formula	symmetry	system	method	remark	volume [Å3/atom]	expt.
ZrSnPt3Se10	P3m1	at 1.5 gigapascals	GFN1-xTB (tight binding)	doubtful: it relaxed to a cell whose proportions differ from the given one's by over 8%	20	-
TaCo3	Pmmn	-	MACE-MPA-0 (machine-learned potential)	-	12	TaCo3 (Pm-3m): volume 12.36 Å³/atom (diffraction)
MgCo2P2	I4/mmm	-	DFT (LDA)	-	12	-
Ba3P2O2Se6	P-3m1	(0001) biaxial strain, ε = -1.5%	PET-OMat-S (machine-learned potential)	-	28	-
Al4O4I3Br	Cm	-	DFT (LDA)	-	18	-
BaLaS2F	P4/nmm	(100) biaxial strain, ε = +0.5%	PET-OMat-S (machine-learned potential)	-	27	-
LiZnPO4	I-4	[100] axis strained uniaxially by +0.5%	MACE-MPA-0 (machine-learned potential)	-	12	unstrained LiZnPO4 (Cc): volume 12.02 Å³/atom (diffraction)
Ga2AlSb3	P3m1	-	DFT (LDA)	-	28	-
Ba5La	P4/mmm	-	hybrid DFT (HSE06)	doubtful: it relaxed to a cell whose proportions differ from the given one's by over 8%	62	-
MoAuZn	P4mm	-	PET-OMAD-S (machine-learned potential)	-	15	-
MoPtZn	P4mm	-	hybrid DFT (HSE06)	-	15	-
TiCrSn2O8	Immm	-	hybrid DFT (HSE06)	-	11	-
BeHg2Zn2Se5	I-4m2	-	r²SCAN+rVV10	-	24	-
Ba4RhAsCl2	P2/m	-	r²SCAN+D3(BJ)	-	34	-
K4BeP2	R-3m	-	DFT (PBEsol)	-	31	volume 32.36 Å³/atom (diffraction)
In2Ga4AsP3BiSb	C2	-	r²SCAN+rVV10	-	25	-
Ca2MgO3	Immm	-	rev-vdW-DF2	-	12	-
α-Ga2O3	-	(10-10) biaxial strain, ε = +2%	GFN1-xTB (tight binding)	-	11	unstrained Ga2O3 (C2/m): volume 10.44 Å³/atom (273 K, diffraction)
ordered Ge0.25Si0.75	Cmcm	-	DFT (PBEsol)	-	21	-
In3PSb2	P3m1	-	DFT (PBEsol)	-	31	-
VRuPtAu	Pmmm	-	DFT (r2SCAN)	doubtful	15	-
MgPt4AgSb	P4/mmm	-	hybrid DFT (HSE06)	-	17	-
TaWMo4	Cmmm	(010) biaxial strain, ε = -1%	DFT (PBEsol)	-	16	-
LuInW2O8	P-3m1	-	hybrid DFT (HSE06)	-	20	-
ordered NaTa0.5Nb0.5O3	Imm2	-	DFT (PBEsol)	-	12	-
MgBeGe2P4	I-4	(001) biaxial strain, ε = -3.6%	vdW-DF3-opt2	-	19	-
LaScNi4In2	P-6m2	-	DFT (LDA)	-	17	-
ordered Sr0.5Ca0.5Br	R-3m	-	optB86b-vdW	-	38	-
CsRbLiGaH6	P3m1	-	mBEEF	-	16	-
Cu3Sn	Pm-3m	-	DFT (r2SCAN)	-	14	Cu3Sn (Cmcm): volume 14.29 Å³/atom (293 K, diffraction)
Cs6H4IBr	C2/m	-	r²SCAN+rVV10	-	37	-
RbLiCdSeS	C2221	-	DFT (PBEsol)	-	25	-